First-principles data

- ordered GaSe0.75S0.25 (P6_3mc), +2.4% biaxial strain in the (0001) plane: HSE06+D3(BJ) average volume per atom 23.7 A^3/atom
- AgAu2CuIn2 (C2): MACE-MPA-0 (machine-learned potential) average volume per atom 19.2 A^3/atom
- GeInLaSi (P3m1): DFT-LDA average volume per atom 23.0 A^3/atom
- Ag2CaSn (P4/mmm): vdW-DF3-opt2 average volume per atom 21.8 A^3/atom
- CeCoGe3 (Fmm2): r2SCAN+rVV10 average volume per atom 17.6 A^3/atom [experimental value: CeCoGe3 (I4mm): volume 18.34 Å³/atom (diffraction)]
- W2Zr3 (I4/mmm): HSE06 hybrid DFT average volume per atom 19.9 A^3/atom
- BiBr6CsZn (P312): r2SCAN+D3(BJ) average volume per atom 38.9 A^3/atom
- KO6SrZr2 (P4/mmm): r2SCAN meta-GGA average volume per atom 14.4 A^3/atom
- ordered Sn0.25Ge0.75 (P3m1): r2SCAN meta-GGA average volume per atom 25.8 A^3/atom
- HfNiS4Zr (Cm), -1% biaxial strain in the (001) plane: HISS average volume per atom 18.8 A^3/atom
- Ca2Si3 (Immm): MACE-MPA-0 (machine-learned potential) average volume per atom 20.6 A^3/atom
- ordered AlAs0.2Sb0.8 (R3m): r2SCAN meta-GGA average volume per atom 28.1 A^3/atom
- 1T-PtS2, -1.5% biaxial strain in the (10-10) plane: SevenNet-l3i5+D3(BJ) (machine-learned potential) average volume per atom 17.3 A^3/atom [experimental value: unstrained PtS2 (P-3m1): volume 18.26 Å³/atom (diffraction)]
- KAgF2 (P63/mmc), -1.5% biaxial strain in the (11-20) plane: PET-OMat-S (machine-learned potential) average volume per atom 17.3 A^3/atom
- Ga4Sb3P (P-43m): LAK average volume per atom 28.0 A^3/atom
- half-Heusler GePtTi: DFT (PBEsol) average volume per atom 17.2 A^3/atom